1. Cd5Hg3Te8 (space group Pm, #6), Pm site ordering, fraction of unlike pairs = 33%: LDA (remark: doubtful: the gap is so narrow that the bands may be crossed or inverted) calculated lowest direct band-gap energy E_dir 0.019 eV
2. K4InTaCl12 (space group R-3m, #166), biaxial ε_∥ = -3%, (0001) plane: PBEsol calculated lowest direct band-gap energy E_dir 1.412 eV
3. AgGaSeS (space group I212121, #24), biaxial ε_∥ = -1%, (001) plane: PBE0@PBE calculated lowest direct band-gap energy E_dir 2.517 eV; vs lab value: AgGaSeS (alloy, I-42d): band gap 2.33 eV (nanostructure, UV-vis absorption edge extrapolation)
4. LaScO3 (space group P3m1), on the lattice of LaYO3: HSE06 calculated lowest direct band-gap energy E_dir 5.032 eV; vs lab value: unstrained LaScO3 (Pnma): band gap 6.0 eV (onset of optical conductivity)
5. InGa3S4 (space group P3m1, #156): PBE0 calculated lowest direct band-gap energy E_dir 2.864 eV
6. PbTiO3 (space group Amm2, #38): PBE0 calculated lowest direct band-gap energy E_dir 4.208 eV
7. TiSi2GeO8 (space group P-1, #2), pressurized to 4 GPa: GW (G0W0 from PBEsol) calculated lowest direct band-gap energy E_dir 3.974 eV
8. Ga5P2As3 (space group Imm2, #44), +1% strain applied along the [010] axis: PBEsol+D3 calculated lowest direct band-gap energy E_dir 0.927 eV; vs lab value: unstrained GaAs0.6P0.4 (alloy, F-43m): band gap 1.91 eV (300 K)
9. ilmenite-type MgGeO3 (space group R-3): PBEsol calculated lowest direct band-gap energy E_dir 3.743 eV; vs lab value: MgGeO3 (Pbca): optical gap 5.68 eV (polycrystal, 295 K, diffuse reflectance)
10. LiAgF2 (space group R-3m, #166): HSE06@PBE calculated lowest direct band-gap energy E_dir 3.899 eV
11. CdSiCS (space group P3m1), -0.5% uniaxial strain along [0001]: GW (G0W0 from PBEsol) calculated lowest direct band-gap energy E_dir 1.863 eV
12. ScSb3Se2Te4 (space group Pm, #6): PBE calculated lowest direct band-gap energy E_dir 0.567 eV